Calculated properties

With DFT (PBE), we obtain for InP (P6₃/mmc, no. 194) a density of states within about 0.2 eV of the Fermi level of 0.370 states/eV per atom, a mean Fermi velocity of 6.470 10⁵ m/s, a shear modulus (Hill average) of 23.62 GPa, a Young's modulus (Hill average) of 63.80 GPa, an energy relative to the zinc blende structure of 304.1 meV/atom and a Poisson's ratio (Hill average) of 0.351. Experiment gives InP (F-43m) a shear modulus of 33 GPa, a Young's modulus of 95 GPa (polycrystal) and a Poisson's ratio of 0.292 (isotropic average of measured elastic constants).
With vdW-DF-cx, we obtain for Li₂TaO₂ (P3̄m1, no. 164) (+1.5% shear, axes [010] and [100]) a theoretical band gap of 0.00 eV.
With AM05, we obtain for ThCu4Al8 (I4/mmm) a theoretical band gap of 0.00 eV.
Calculations on tetragonal BaO2 (I4/mmm) (+3.6% shear strain between [001] and [100]) with DFT (PBE) yield a mean electron effective mass of 0.59 electron masses.
Calculations on BaSrTi₂O₆ (Pm, no. 6) ((001) in-plane biaxial strain of +1.2%) with DFT (PBE) yield a theoretical smallest direct gap of 2.397 eV. Experimentally, BaSrTi2O6 (alloy, Pm-3m) has a smallest direct gap of 3.96 eV (film, optical transmittance).
Calculations on ReTe₂ (Pa3̄, no. 205) with DFT (PBE) yield a density of states within about 0.4 eV of the Fermi level of 0.928 states/eV per atom, a spin polarisation near the Fermi level of -33.40 % and a largest spin moment on one atom of 0.509 μB.
Calculations on CdZnO₂ (R3̄m, no. 166) with DFT (r2SCAN) yield a volume of 11.3 Å³ per atom.
With DFT (PBE), we obtain for MgCd₇O₈ (R3m, no. 160) a formation energy of -1.16 eV per atom.
Calculations on VCrSi₂ (P2₁, no. 4) with DFT (r2SCAN) (remark: doubtful: it includes the strain energy of another functional's geometry) yield a formation energy of -0.27 eV per atom.
With MACE-MPA-0 (machine-learned potential), we obtain for Pb₂In (I4/mmm, no. 139) a formation energy of 0.02 eV per atom.
Calculations on cubic Laves phase CaAl₂ with DFT (LDA) (remark: doubtful: it includes the strain energy of another functional's geometry) yield a formation energy of -0.37 eV per atom. As measured, CaAl2 (Fd-3m) has a formation enthalpy of -100 kJ/mol.
With PBE+D3(BJ), we obtain for BiSbS₂I₂ (Pmn2₁, no. 31) (+1.5% strain along the [100] axis, no transverse cell relaxation) a mean distance to the nearest neighbour of 2.770 Å, a shortest distance from Bi to its first shell of neighbours of 2.639 Å and a longest distance from Bi to its first shell of neighbours of 2.780 Å.
Calculations on Ru₂P (Fm3̄m, no. 225) with DFT (PBEsol) yield a volume of 14.0 Å³ per atom. In experiments on Ru2P (Pnma), the volume is 13.09 Å³/atom (diffraction).
Calculations on InGaAl₂N₄ (Pm, no. 6) ((001) in-plane biaxial strain of +2%) with DFT (PBE) yield a hole mass (harmonic mean over directions) of 0.528 m_e, an energy relative to the unstrained cell of 9.478 meV/atom and a mean in-plane stress, positive in tension of 6.227 GPa.
Calculations on Mo₂SSe₃ (P3m1, no. 156) with TPSS (remark: doubtful: it includes the strain energy of another functional's geometry) yield a formation energy of -0.71 eV per atom.
Calculations on In₂AuSb₃ (Imm2, no. 44) with PBE+D3 yield a formation energy of 0.04 eV per atom.
With DFT (r2SCAN), we obtain for Ba₂PbHfO₆ (P4/mmm, no. 123) a shear modulus (Hill average) of 87.57 GPa and a Young's modulus (Hill average) of 219.3 GPa.
With PET-MAD-S 1.6 (machine-learned potential), we obtain for B1 AlN ((111) in-plane biaxial strain of +1.6%, no out-of-plane cell relaxation) a lowest optical phonon at the zone centre (negative if imaginary) of 399.3 cm⁻¹.
Calculations on NbWO₄ (Cmmm, no. 65) (under uniaxial strain of -0.8% in the [100] direction) with DFT (PBE) yield an energy relative to the unstrained cell of 1.331 meV/atom and a uniaxial stress, positive in tension of -4.480 GPa.
Calculations on InSc2N3 (Cmcm) with DFT (LDA) yield a mean electron effective mass of 0.53 electron masses.
With DFT (PBE), we obtain for Mg₂CuO₃ (Immm, no. 71) (+1.6% strain along the [010] axis, no transverse cell relaxation) a density of states within about 0.2 eV of the Fermi level of 0.468 states/eV per atom, a spin polarisation near the Fermi level of -79.70 %, a largest spin moment on one atom of 0.590 μB, an energy relative to the unstrained cell of 1.337 meV/atom and a uniaxial stress, positive in tension of 3.454 GPa.
Calculations on a sheet of CdI₂ with DFT (PBEsol) yield a theoretical smallest direct gap of 2.657 eV.
Calculations on KO₄I (F4̄3m, no. 216) with DFT (PBE) yield a formation energy of -0.42 eV per atom. As measured, KO4I (I41/a) has a formation enthalpy of -0.807 eV/atom (298 K).
With PBE+D3(BJ), we obtain for TaMoS₂Se₂ (P6̄m2, no. 187) a density of 7.168 g/cm³, a mean distance to the nearest neighbour of 2.500 Å, a lattice constant a of 3.286 Å, a lattice constant c of 12.36 Å and a mean distance from the Ta site to its 6 nearest neighbours of 2.569 Å.